Computed values

[PBEsol] Mo1 N6 Ti5 (No. 164): elastic stiffness c33 = 509.1 GPa, elastic stiffness c44 = 221.4 GPa, ν_VRH = 0.250, aggregate compressional wave velocity VP = 9.507 km s⁻¹, transverse elastic wave velocity in the polycrystal = 5.488 km s⁻¹, Debye temperature from elastic wave velocities = 860.3 K
[r2SCAN] B1 In3 N5 Sc1 (No. 160): mean atomic volume = 13.6 Å³ per atom
[rVV10] ordered InSeBr₀.₅I₀.₅ (No. 8), in the unit cell of In₂Te₂BrI (remark: without LO-TO splitting): ω_max(Γ) = 217 cm⁻¹
[HSE06] Li2 Mg1 Si1 Te4 (No. 121): calculated min. direct gap = 2.287 eV
[PBEsol] RbAu5 (P6/mmm): room-temperature resistivity = 11.5 μΩ·cm
[r2SCAN] Al1 Au1 Sr2 (No. 160), in the unit cell of Sr₂PdAl (remark: doubtful): ωp ∥ c = 2.171 eV
[r2SCAN] CaPbCdO2I2 (Cm): mean bond length at the I site for 3-fold coordination = 3.270 Å
[HSE06] NbPd (Pmma), on the lattice of VPd: density of states within about 0.2 eV of the Fermi energy = 0.542 states/eV per atom, average Fermi velocity = 5.668 10⁵ m/s
[TASK] As1 B5 N2 P2 (No. 119): calculated bandgap energy = 0.48 eV
[PBEsol] As2 Ga3 P1 (No. 119): mean atomic volume = 21.8 Å³ per atom
[PET-OMat-S (machine-learned potential)] Cu1 Nb5 (No. 123): isotropic shear modulus μ (Hill approximation) = 30.47 GPa, Young's modulus (Voigt–Reuss–Hill average) = 86.22 GPa, elastic stiffness c11 = 222.6 GPa, elastic stiffness c12 = 152.6 GPa, elastic stiffness c13 = 128.0 GPa, elastic stiffness c33 = 258.4 GPa
[r2SCAN] Ba₂P₂O₇ (barium pyrophosphate) (No. 12): mean atomic volume = 16.7 Å³ per atom [experiment: Ba2P2O7 (Pnma): volume = 16.36 Å³/atom (296 K, diffraction)]
[r2SCAN] SiO₂ (silica) (No. 5), biaxially strained by -0.8% in the (010) plane: strain energy = 0.487 meV/atom, average in-plane stress (σxx + σyy)/2 (tensile > 0) = -0.671 GPa
[r²SCAN+rVV10] As2 Cu1 Mn2 O8 (No. 2), in the unit cell of CuZn₂As₂O₈: maximum local spin moment = 4.267 μ_B
[SOGGA] ordered In₀.₇₅Ga₀.₂₅As₀.₂₅Sb₀.₇₅ (No. 6): mean atomic volume = 31.1 Å³ per atom
[HSE06] Br2 Ca1 Cl2 Rb2 (No. 139): lowest optical-branch frequency at the BZ center (negative for an imaginary mode) = 34.06 cm⁻¹
[r²SCAN+rVV10] Ge2 S2 Se4 Zr1 (No. 5), in the unit cell of ZrHf₂S₂Se₄ (remark: doubtful: the gap is so narrow that the bands may be crossed or inverted): calculated min. direct gap = 0.251 eV
[PBEsol] Co1 Nd1 Si3 (No. 107): mean atomic volume = 15.6 Å³ per atom
[PBEsol+D3] Ga2 In1 P3 (No. 119): mean atomic volume = 21.7 Å³ per atom
[r²SCAN+rVV10] SnO (tin monoxide) (No. 31): mean atomic volume = 19.0 Å³ per atom [experiment: SnO (P4/nmm): volume = 18.13 Å³/atom (296 K, diffraction)]
[HSE06] Au2 Ge2 Sc1 Y1 (No. 156), +1.6% (0001) biaxial strain, out-of-plane dimension fixed: strain energy = 8.987 meV/atom, average in-plane stress (σxx + σyy)/2 (tensile > 0) = 4.388 GPa
[r²SCAN+D3(BJ)] ordered Cs₁.₅Rb₀.₅Te (No. 115), biaxially strained by +0.75% in the (001) plane: calculated bandgap energy = 2.16 eV
[rVV10] NbWS4 (C2/m): ΔEf = -0.88 eV per atom
[PBEsol] Ni1 Ta1 Ti1 (No. 69): ΔEf = -0.28 eV per atom
[HSE06] Br1 F2 Rb1 (No. 166), biaxially strained by -1.5% in the (0001) plane (remark: without LO-TO splitting): ω_max(Γ) = 477 cm⁻¹
[optB88-vdW] Ca2 Cd3 Se4 Te1 (No. 8), +0.75% axial strain in the [100] direction: calculated bandgap energy = 0.53 eV
[HSE06] Ca1 Pd2 Zn2 (No. 139): mean atomic volume = 19.2 Å³ per atom
[PBEsol] Cl3 In1 Li2 (No. 71): ε∞ (isotropic average) = 3.984, mean long-wavelength refractive index = 1.996, lowest optical-branch frequency at the BZ center (negative for an imaginary mode) = 37.90 cm⁻¹
[LDA] Hf3Cu (P4/mmm): ΔEf = -0.10 eV per atom
[r2SCAN] Mo1 Rh2 (No. 63) (remark: without LO-TO splitting): ω_max(Γ) = 241 cm⁻¹
[PET-MAD-S 1.6 (machine-learned potential)] Mg1 S2 Se1 Zn2 (No. 119): mean atomic volume = 21.6 Å³ per atom
[PET-OMat-S (machine-learned potential)] delafossite PdCoO₂ (No. 166), shear strain of +3.6% between the [112̄0] and [0001] directions: strain energy = 2.338 meV/atom, shear stress τ = 1.893 GPa